Computed values

Within PET-OMat-S (machine-learned potential), wurtzite GaN [P63mc] (-2.4% uniaxial strain along [1-100]) is found to have an energy difference ΔE with respect to the unstrained lattice of 6.344 meV per atom and a uniaxial stress (tension positive) of -7.055 GPa.
AuCaBa₂ [P4/mmm] (on the lattice of Ba2SrAu) was studied in DFT-PBEsol, where its calculated electronic band gap equals 0.0 eV.
Within SG4, AlCo₄Nb [F-43m] (-0.75% uniaxial strain along [001]) is found to have an average DOS within approximately ±0.2 eV of the Fermi level of 1.223 states/eV per atom, an energy difference ΔE with respect to the unstrained lattice of 0.505 meV per atom and a uniaxial stress (tension positive) of -1.685 GPa.
PdAu7 [Fm-3m] was studied in DFT-PBEsol, where its resistivity ρ at 300 K equals 3 μΩ cm.
2H-aluminium nitride (-3.6% biaxial strain in the (10-10) plane, other dimensions held) was studied in TPSSh, where its calculated electronic band gap equals 5.6 eV. Measurements on unstrained AlN (wurtzite, P63mc) find a band gap of 6.2 eV (298 K).
zirconium disulphide [C2/m] was studied in DFT-PBEsol, where its bulk modulus B equals 48 GPa. As measured, ZrS2 (P-3m1) has a bulk modulus of 32.7 GPa (powder, synchrotron XRD without pressure medium).
MgGa2O3Se [P1] was studied in DFT-HSE06, where its calculated smallest direct gap equals 3.425 eV.
Within vdW-DF3-opt2, GaBi₃Se₆ [R3m] is found to have a volume per atom of 27 Å³ per atom.